Computed values

crystal  space group  expt.  method  remark  highest phonon wavenumber at q = 0 (without LO–TO splitting) [cm⁻¹]
zinc-blende CuCl  F-43m, #216  highest zone-centre phonon = 166 cm⁻¹ (4.2 K, inelastic neutron scattering)  LDA  without LO-TO splitting  190
K2SO4  Pnma  highest zone-centre phonon = 1146 cm⁻¹ (powder, Raman)  optB88-vdW  without LO-TO splitting  1106
ZrSiS  P4/nmm, #129  highest zone-centre phonon = 347 cm⁻¹ (tetragonal PbFCl-type, single crystal, 300 K, Raman spectroscopy)  SCAN  without LO-TO splitting  346
WTe2  Pmn21, #31  -  PBE+U  without LO-TO splitting  165
wolframite-type MgWO4  -  highest zone-centre phonon = 916.8 cm⁻¹ (wolframite, highest Raman-active mode (Ag); infrared modes not listed, Raman spectroscopy)  PBE  without LO-TO splitting  883
Ba2CuTeO6  C2/m  -  BEEF-vdW  it relaxed far from the starting structure; without LO-TO splitting  630
rock-salt AgBr  Fm-3m, #225  highest zone-centre phonon = 85 cm⁻¹ (25 K, far-infrared reflection)  r²SCAN  without LO-TO splitting  82
anatase (TiO2)  -  highest zone-centre phonon = 639 cm⁻¹ (anatase, powder, Raman)  vdW-DF2  without LO-TO splitting  594